Within PBEsol, CsAgBr2I (I4/mmm) (remark: doubtful) is found to have a lowest zone-center optical phonon frequency (negative if imaginary) of -59.03 1/cm.
Within PBEsol, BaLuCuFeO5 (P4mm) (remark: not the ground state) is found to have an electronic DOS in a window of about ±0.2 eV centered on the Fermi energy of 0.257 states/eV per atom, a spin polarization ratio near the Fermi energy of -13.87 % and a maximum local spin moment of 3.407 μB.
Within PBEsol, BeO (P42/mnm) (-1% biaxial strain in the (001) plane) is found to have an out-of-plane strain normal to (001) of 0.530 %.
the Pu-Co compound PuCo2 (Fd-3m, no. 227) was studied in PET-OMat-S (machine-learned potential), where its ΔE_f equals -0.01 eV atom⁻¹.
AgIn8Bi2 (C2/m) was studied in EV93, where its electronic DOS in a window of about ±0.4 eV centered on the Fermi energy equals 0.448 states/eV per atom.
the In-Cd compound In4Cd3 (R-3m, no. 166) was studied in PET-OMat-S (machine-learned potential) (remark: doubtful: it relaxed to a cell whose proportions differ from the given one's by over 8%), where its ΔE_f equals 0.02 eV atom⁻¹.
Within r2SCAN, calcium manganese ruthenium silicide (CaMnRuSi2) (I-4m2, no. 119) (magnetic ordering: 120° spiral) (remark: doubtful) is found to have an E − E(FM start) of 149.4 meV per Mn atom.
C10H10Cl4N2Pt (C2/m, no. 12) (at 3 GPa) was studied in rVV10, where its atomic volume equals 10.4 Å³/atom. Experiment gives C10H10Cl4N2Pt (C2/m) at ambient pressure a volume of 11.74 Å³/atom (173 K, diffraction).
Within PBEsol, ordered Hg0.2Mg0.8Se0.4Te0.6 (R3m, no. 160) ([11-20] axis strained uniaxially by +0.8%) is found to have a computed band gap of 0.73 eV.
C2CdN2Se2 (P21/c, no. 14) was studied in r2SCAN+D3(BJ)-ATM, where its atomic volume equals 20.3 Å³/atom.
Within PBEsol, LaScSi (I4/mmm) is found to have a ΔE_f of -0.64 eV atom⁻¹.
Within vdW-DF3-opt1, the Ti-Ni-Ag-Al compound TiNiAgAl (F-43m, no. 216) is found to have an atomic volume of 14.2 Å³/atom.
ordered Sb2S0.5Se2.5 (C2/m, no. 12) was studied in r2SCAN, where its atomic volume equals 29.2 Å³/atom.
Within MACE-MPA-0 (machine-learned potential), PdCu2Al3 (P4/mmm) is found to have a lowest zone-center optical phonon frequency (negative if imaginary) of 87.88 1/cm.
BaAg2SiS3Se (P21, no. 4) was studied in mBEEF, where its hole effective mass m_h* harmonically averaged over directions equals 0.552 m₀.
Within r2SCAN, the Ir-Ni-Cu compound IrNiCu2 (C2/m, no. 12) ((100) biaxial strain, ε = +2%) is found to have a longest Ni bond length in the first coordination shell of 2.617 Å and an out-of-plane strain normal to (100) of -1.483 %.